formula & space group & case & theory & remark & result & experiment \\
\hline
CuIr & P4/mmm & - & optB86b-vdW & - & DOS near EF (about ±0.2 eV) 1.568 states/eV per atom; GH 74.14 GPa; Hill-averaged Young's modulus 201.6 GPa; c12 196.0 GPa; c13 206.6 GPa; c33 246.0 GPa & - \\
AlAsInP & P3m1 & +2.4% biaxial strain in (0001), no Poisson relaxation & PBEsol & - & ⟨dNN⟩ 2.468 Å; shortest center-to-vertex distance in the As coordination polyhedron 2.531 Å; longest As–X distance (X = first-shell neighbor) 2.662 Å & - \\
Cu2TaTi & P4/mmm & - & LDA & - & magnetization M 0.0 μ_B/atom & - \\
TaVN2 & P-6m2 & - & PET-OMAD-S (machine-learned potential) & without LO-TO splitting & highest phonon wavenumber at q = 0 (without LO–TO splitting) 638 cm⁻¹ & - \\
TiIn3N4 & Pm-3m & - & PBEsol & - & cell volume per atom 12 Å3/atom & - \\
AlIr2Ta & P4/mmm & - & PBEsol & - & c13 192.3 GPa; c33 423.7 GPa; c44 163.8 GPa; direction-averaged Drude plasma frequency 6.762 eV; basal-plane Drude plasma energy ħω_p 6.662 eV; bare c-axis plasma frequency ωp,c 6.956 eV & - \\
MgTe & Fm-3m & - & PBE+D3 & - & computed smallest valence-to-conduction band gap at the same k-point 2.186 eV & MgTe (F-43m): band gap = 3.5 eV (quoted in the Experimental column of Table 1) \\
Ag3Ga & P-3m1 & - & LDA & - & DOS near EF (about ±0.2 eV) 0.272 states/eV per atom; average Fermi velocity 10.58 10⁵ m/s & - \\
L12 Al3Sc & - & - & PBE & - & bulk modulus K 87 GPa & bulk modulus = 91.5 GPa (L12 ordered cubic, 298 K) \\
half-Heusler HfNiSn & - & biaxially strained by +1.2% in the (001) plane & PBEsol & - & lowest q = 0 optical phonon frequency ν_opt (minus sign if imaginary) 163.5 cm⁻¹; Tr(κL)/3 at 300 K 16.61 W/(m K); lattice contribution to the thermal conductivity normal to the c axis at 300 K 16.06 W/(m K); lattice contribution to the c-axis thermal conductivity at 300 K 17.70 W/(m K); average lattice thermal conductivity of the isotopically pure crystal at 300 K 17.27 W/(m K) & unstrained HfNiSn (F-43m): thermal conductivity = 12 W/(m K) (300 K); unstrained HfNiSn (MgAgAs type, F-43m): thermal conductivity = 7 W/(m K) (298 K, approximate value); unstrained HfNiSn (half-Heusler, F-43m): thermal conductivity = 6.7 W/(m K) (298 K) \\
bcc Rb & - & biaxially strained by +0.8% in the (111) plane & vdW-DF-cx & - & cell volume per atom 73 Å3/atom & unstrained Rb (Im-3m): volume = 88.37 Å³/atom (77 K, diffraction) \\
AlBN2 & P3m1 & -1.5% uniaxial strain along [1-100] & PBEsol & - & lattice parameter a 2.822 Å; c-axis lattice parameter 4.672 Å; volumetric mass density 3.357 g/cm^3; ⟨dNN⟩ 1.631 Å; shortest center-to-vertex distance in the N coordination polyhedron 1.518 Å; longest N–X distance (X = first-shell neighbor) 1.889 Å & - \\
GaInN2 & R-3m & - & PET-OMat-S (machine-learned potential) & - & cell volume per atom 11 Å3/atom & - \\
L11 CuPt & R-3m & - & r²SCAN & - & enthalpy of formation -0.2 eV per atom & - \\
hcp Sc & P63/mmc & - & r²SCAN & - & DOS near EF (about ±0.2 eV) 1.929 states/eV per atom; GH 28.04 GPa; Hill-averaged Young's modulus 71.94 GPa; c11 99.24 GPa; c12 43.86 GPa; c13 28.68 GPa & shear modulus = 29.1 GPa (hexagonal), Young's modulus = 75.2 GPa (α, hcp, 300 K), C11 = 99.3 GPa (295 K, measured values compiled by Hearmon), C12 = 44.8 GPa (single crystal, 300 K), C13 = 29.4 GPa (hcp, single crystal, 298 K) \\
N4Nb2TaZr & P-6m2 & - & PET-OMAD-S (machine-learned potential) & - & enthalpy of formation -1.5 eV per atom & - \\